Ni3Se4 (Fd-3m), +1.5% biaxial strain in the (001) plane, other dimensions held by r2SCAN meta-GGA -> N(E) within ~0.4 eV of EF 0.622 states/eV per atom, strain energy Es 5.605 meV per atom, average in-plane stress (σxx + σyy)/2 (tensile > 0) 3.275 GPa
La6Se8Y (Fm-3m, no. 225) by GGA-PBEsol -> N(E) within ~0.4 eV of EF 0.505 states/eV per atom, Voigt–Reuss–Hill shear modulus 34.66 GPa, E_Hill 88.47 GPa, second-order elastic constant C11 163.1 GPa, second-order elastic constant C12 17.35 GPa, second-order elastic constant C44 19.99 GPa
GeSe2Te3Y6 (C2/m, no. 12) by r2SCAN meta-GGA -> N(E) within ~0.4 eV of EF 0.396 states/eV per atom, Voigt–Reuss–Hill shear modulus 41.50 GPa, E_Hill 103.7 GPa, Poisson's ratio (Hill) 0.250, polycrystalline longitudinal elastic wave velocity vl 4.598 km/s, isotropic aggregate VS 2.656 km/s
Ag2O4Sc (I41/a, no. 88), +0.75% uniaxial strain along [001] by v2-sregTM (remark: doubtful: the average over energy may be far from the value at the Fermi level itself, and can even change the other way) -> N(E) within ~0.4 eV of EF 0.513 states/eV per atom
Hf3NbO8 (Cmmm, no. 65), -1% uniaxial strain along [001] by GGA-PBEsol (remark: doubtful: a missing or small moment may come from starting with too little spin, or none) -> N(E) within ~0.4 eV of EF 0.403 states/eV per atom
Pd5AuSn3 (P63/mcm) by HSE06 hybrid DFT -> N(E) within ~0.4 eV of EF 0.254 states/eV per atom, Voigt–Reuss–Hill shear modulus 42.66 GPa, E_Hill 116.7 GPa, second-order elastic constant C11 224.5 GPa, second-order elastic constant C12 121.5 GPa, second-order elastic constant C13 106.7 GPa
Zr3NbSb2As2 (P-6m2) by rMS-RPBEl -> N(E) within ~0.4 eV of EF 0.421 states/eV per atom
RhIn2 (I4/mcm) by r2SCAN meta-GGA -> N(E) within ~0.4 eV of EF 0.473 states/eV per atom, Voigt–Reuss–Hill shear modulus 44.02 GPa, E_Hill 97.80 GPa, second-order elastic constant C11 96.30 GPa, second-order elastic constant C12 47.18 GPa, second-order elastic constant C13 -0.69 GPa
Nb11W (Immm) by r²SCAN-L -> N(E) within ~0.4 eV of EF 1.343 states/eV per atom
Sn3U (P4/mmm, no. 123) by r2SCAN meta-GGA -> N(E) within ~0.4 eV of EF 0.679 states/eV per atom, largest single-site spin moment (m_max) 2.399 μ_B
CrN4Ta4W3 (I4mm, no. 107), +3% biaxial strain in the (001) plane by GGA-PBEsol -> N(E) within ~0.4 eV of EF 0.347 states/eV per atom, strain energy Es 44.27 meV per atom, average in-plane stress (σxx + σyy)/2 (tensile > 0) 18.83 GPa
Ag4Cu10NiPt (Pm, no. 6) by HSE06 hybrid DFT -> N(E) within ~0.4 eV of EF 0.264 states/eV per atom
Ni2Pd8Ga (C2/m) by r2SCAN meta-GGA -> N(E) within ~0.4 eV of EF 0.794 states/eV per atom, spin polarisation of the electronic states near the Fermi level -39.57 %, largest single-site spin moment (m_max) 1.152 μ_B
CsTe5TiU (Pmma, no. 51), +1.6% biaxial strain in the (001) plane by HSE06 hybrid DFT -> N(E) within ~0.4 eV of EF 0.262 states/eV per atom, spin polarisation of the electronic states near the Fermi level 31.42 %, largest single-site spin moment (m_max) 2.113 μ_B
Na2NiO4Pd (P2/m, no. 10), spins parallel by mBEEF -> N(E) within ~0.4 eV of EF 0.234 states/eV per atom, spin polarisation of the electronic states near the Fermi level 23.98 %, largest single-site spin moment (m_max) 1.614 μ_B
Co2Fe9Ni (P4/mmm, no. 123) by GGA-PBEsol -> N(E) within ~0.4 eV of EF 0.845 states/eV per atom, spin polarisation of the electronic states near the Fermi level -21.97 %, largest single-site spin moment (m_max) 2.556 μ_B, magnetocrystalline anisotropy energy (positive for an easy axis) -0.018 meV per atom, Ku -0.260 MJ/m³, M_orb for the most magnetic atomic species 0.048 μ_B
C3Ge4Si5 (P3m1, no. 156), +0.8% biaxial strain in the (0001) plane by HSE06 hybrid DFT -> N(E) within ~0.4 eV of EF 0.056 states/eV per atom
S2Se4Sn3Te2Ti (P3m1, no. 156), on the lattice of TiMo3S2Se4Te2 by r²SCAN+D3(BJ) -> N(E) within ~0.4 eV of EF 0.579 states/eV per atom
CGe10Si (Cm, no. 8), at 4 GPa by GFN1-xTB (tight binding) -> N(E) within ~0.4 eV of EF 0.116 states/eV per atom
Ir10MoV (Imm2, no. 44) by GGA-PBEsol -> N(E) within ~0.4 eV of EF 0.834 states/eV per atom
S5Se2Zn7 (R-3m, no. 166), at 4 GPa by GGA-PBEsol -> N(E) within ~0.4 eV of EF 0.195 states/eV per atom
O3RuSr (Pnma, no. 62), +3.38% shear strain between [010] and [100] by r2SCAN meta-GGA (remark: doubtful: the average over energy may be far from the value at the Fermi level itself, and can even change the other way) -> N(E) within ~0.4 eV of EF 0.819 states/eV per atom
Co7Mo3TaW2 (R3m, no. 160) by GGA-PBEsol -> N(E) within ~0.4 eV of EF 1.163 states/eV per atom, spin polarisation of the electronic states near the Fermi level -4.97 %, largest single-site spin moment (m_max) 0.870 μ_B
L10 FePd (P4/mmm, no. 123), spins parallel by r2SCAN meta-GGA -> N(E) within ~0.4 eV of EF 0.651 states/eV per atom, spin polarisation of the electronic states near the Fermi level -63.33 %, largest single-site spin moment (m_max) 3.231 μ_B; vs experiment: FePd (P4/mmm): ordered moment 3.01 μB (for Fe, extrapolated from room temperature to 0 K, by neutron diffraction)